Computed values

Compound, Symmetry, Case, Functional, Remark, Result, experiment
chalcopyrite MgSiN2 (110), -, slab thickness = 9.8 Å, PBEsol, -, surface energy per unit area 2.2 J m-2, -
YNbO4 (100), P2_1, slab thickness = 5.1 Å, PBE, doubtful: it includes the strain energy of another functional's geometry, surface energy per unit area 0.9 J m-2, -
GeO2, I4_1/amd, -, HSE06@PBE, -, calculated band gap 4.8 eV, "GeO2 (rutile, P42/mnm): band gap = 4.68 eV (10 K, optical absorption)"
Cs, -, "(110)-oriented film, thickness ≈ 8 Å, Ba substituted for the outermost Cs", PBEsol, -, average nearest-neighbour interatomic distance 4.535 angstrom; geometric thickness (center to center of the outermost atoms) 4.247 angstrom; substituent–host NN distance in the slab 5.113 angstrom, -
Mo2TeS3, -, free-standing 2D crystal, SCAN, -, ionisation energy 5.6 eV, -
InGaN2, R-3m, -, HSE06, -, calculated minimum vertical band gap 1.839 eV, "In0.5Ga0.5N (alloy, wurtzite, P63mc): band gap = 1.75 eV (film, 295 K, optical absorption)"
MnCoSn2, Fm-3m, "(110) surface, 8.9 Å film", PBEsol, not the ground state; doubtful, spin polarization near the Fermi level -30.83 %, -
Mg2SnS3 (10-10), P-3m1, slab thickness = 6.6 Å, r2SCAN, -, conduction band minimum below the vacuum level 3.4 eV, -